DFT results

Measurements on Sm4N2S3 (C2/m) find a volume of 22.37 Å³/atom (diffraction).
Task: estimate the r2SCAN+rVV10 result for Sm4N2S3 (C2/m, No. 12).
Answer: volume 23 Å³/atom

Q: What does r²SCAN give for TlMo4O6 (P4/mbm, No. 127)?
A: The volume is 12 Å³/atom.

Task: estimate the r2SCAN+rVV10 result for 2H-tin disulfide.
Answer: volume 23 Å³/atom

Q: What does r2SCAN+rVV10 give for PrAuBi2 (P4/nmm, No. 129)?
A: The volume is 27 Å³/atom.

Q: What does r2SCAN+U give for Mn6OF11 (Amm2)?
A: The volume is 13 Å³/atom.

Task: estimate the HSE06 result for BiHgO2I (P2_1/m, No. 11).
Answer: volume 25 Å³/atom

Q: What does r²SCAN give for LiAl2RuO6 (R3, No. 146)?
A: The volume is 9 Å³/atom.

Task: estimate the PBE result for Hf4Os3Ir2Sb4 (P-42m) (no spin).
Answer: volume 20 Å³/atom